Simulation summary

We ran r2SCAN+D3(BJ) on Ti3CN2 (P-3m1) (at the lattice parameters of Hf3CN2) and found that its density of states within about 0.2 eV of the Fermi level is 0.497 states/eV per atom.
We ran PET-OMat-S (machine-learned potential) on K4BeSb2 (R-3m) (remark: without LO-TO splitting) and found that its highest zone-center phonon frequency is 698 cm⁻¹.
We ran SevenNet-l3i5 (machine-learned potential) on ordered Mg0.5Zn0.5Se (P3m1) and found that its formation energy is -1.0 eV per atom.
We ran r2SCAN on antiperovskite InTi3C and found that its formation energy is -0.7 eV per atom.
When unstrained ZnO (wurtzite, P63mc) is measured, the hole mass is 0.59 m_e (single value). When ZnO (F-43m) (+2.4% uniaxial strain along [110]) is calculated with r2SCAN, the hole mass (harmonic mean over directions) is 0.495 m_e, the energy relative to the unstrained cell is 2.304 meV/atom and the uniaxial stress, positive in tension is 2.686 GPa.
As measured, unstrained Ca2ZnN2 (crystalline Ca2ZnN2, I4/mmm) has a band gap of 1.6 eV (powder). When Ca2ZnN2 (I4/mmm) (+1.6% biaxial strain in the (001) plane, other dimensions held) is calculated with HSE06@PBE, the calculated band gap is 1.9 eV.
When ScCaGeH (P3m1) (at the lattice parameters of CaGaGeH) is calculated with PBEsol, the calculated band gap is 0.6 eV.
We ran r2SCAN on zinc-blende GaSb (F-43m) (+2.25% uniaxial strain along [111]) and found that its volume is 29 Å³ per atom.